Formula & Symmetry & Case & Theory & Remark & Result & experiment \\
\hline
trigonal ZrWC (11$\bar{2}$0) & P3m1 & 4.7 Å film & PET-MAD-S 1.6 (machine-learned potential) & - & surface energy per unit area 2.87 J m⁻² & - \\
orthorhombic scandium monogermanide (010) & Cmcm & 10.1 Å film & DFT-PBE & - & average nearest-neighbor distance ⟨d$_{NN}$⟩ 2.746 Å; separation of the film's two opposite outermost atomic planes 7.549 Å; smallest interatomic separation 2.720 Å & - \\
rutile vanadium dioxide (100) & P4$_{2}$/mnm & 4.5 Å film & DFT-PBE & doubtful: it includes the strain energy of another functional's geometry & surface energy per unit area 0.82 J m⁻² & - \\
triclinic TiGeSi$_{2}$N$_{4}$O$_{2}$ & P1 & - & DFT-PBE & - & heat of formation -1.36 eV atom⁻¹ & - \\
CuAu-ordered Al$_{0.5}$Ga$_{0.5}$N & P$\bar{4}$m2 & - & DFT (LDA) & - & unit-cell edge length a 3.120 Å; unit cell dimension c 4.391 Å & - \\
rutile hafnia (001) & - & 4.8 Å film & DFT-HSE06 & - & VBM depth below vacuum 5.75 eV & - \\
rhombohedral InGaO$_{3}$ (0001) & R$\bar{3}$ & 19.1 Å film & WC & - & VBM depth below vacuum 6.17 eV & - \\
WMo7N8 & Cm & neutral O interstitial, 32-atom cell, from the pure elements & DFT-r2SCAN & - & defect formation energy 1.17 eV & - \\
LiIO3 & P3 & - & r2SCANh & - & calculated widest DOS gap near the Fermi level E$_{F}$ 5.023 eV; calculated E$_{gap}$ (HOMO-LUMO) 5.023 eV & LiIO3 (P63): band gap 4.37 eV (298 K) \\
monoclinic ordered PtGe$_{0.5}$Si$_{0.5}$ & P2$_{1}$/m & - & DFT-PBE & - & V/N 16.2 A^3/atom & - \\
2H-ScCuO2 & P63/mmc & (11-20) surface, 6.5 Å film & r2SCAN+D3(BJ) & - & calculated direct band gap 2.519 eV & bulk ScCuO2 (3-layer polytype, R-3m): optical gap 3.88 eV (powder, UV-vis absorption spectra) \\
orthorhombic TiWSi$_{4}$ & F222 & neutral vacant silicon site (Va$_\text{Si}$) (next to 9 Si, 3 Ti and 2 W), 36-atom cell & rev-vdW-DF2 & - & D(E) averaged from about 0.4 eV below to about 0.4 eV above E$_{F}$ 0.335 states/eV per atom & - \\
tetragonal ordered Ge$_{0.5}$Si$_{0.5}$O$_{2}$ & I4$_{1}$/amd & - & DFT-r2SCAN & - & V/N 9.2 A^3/atom & - \\
rhombohedral PtNiSe$_{2}$ & R3m & 2D slab, 4 layers & PBE+D3(BJ) & - & calculated electronic band gap 0.00 eV & - \\
Sn3SSe2 & P-3m1 & - & DFT-HSE06 & doubtful: the k-points may have missed a band edge, or a crossing of bands & calculated electronic band gap 0.29 eV & - \\
WMo3Se8 & P-6m2 & Sn substituting for Mo (site 1 of 2), 1 in 9 & DFT-PBEsol & doubtful & net spin magnetic moment per cell 0.000 μ_B & - \\
tetragonal lithium tetraselenophosphate & I$\bar{4}$2m & - & PBE+D3(BJ) & - & calculated electronic band gap 1.72 eV & - \\
tetragonal CoNiSi$_{4}$ (101) & P4/mmm & 12.3 Å film & DFT-PBE & - & D(E) averaged from about 0.2 eV below to about 0.2 eV above E$_{F}$ 0.257 states/eV per atom & - \\
CdZnO2 & P3m1 & (11-20) surface, 6.9 Å film & RPBE & doubtful: it includes the strain energy of another functional's geometry & surface energy per unit area 0.49 J m⁻² & - \\
vanadium(III) oxide chloride & - & neutral vacant oxygen site (Va$_\text{O}$) in a sheet, 24-atom cell & DFT-r2SCAN & - & D(E) averaged from about 0.4 eV below to about 0.4 eV above E$_{F}$ 0.454 states/eV per atom; DOS spin polarization near E$_{F}$ 99.73 %; net spin magnetic moment per cell 16 μ_B; largest atomic spin magnetic moment 1.583 μ_B & - \\
CdI2-type platinum diselenide & - & 2D slab, 3 layers & DFT-PBEsol & - & WF 4.72 eV & - \\
orthorhombic CoNiGeSi & Pmn2$_{1}$ & - & DFT-r2SCAN & - & V/N 12.4 A^3/atom & - \\
tetragonal CdPb$_{3}$O$_{4}$ & P4mm & 2D slab, 2 layers & HSE06@PBE & - & calculated electronic band gap 2.51 eV & - \\
BiCuSeO & P4/nmm & Cl substituting for Se, 1 in 8 & DFT-PBE & - & average distance from the dopant site to its 4 nearest neighbors 3.213 Å; lattice volume change on a per-atom basis 3.646 % & - \\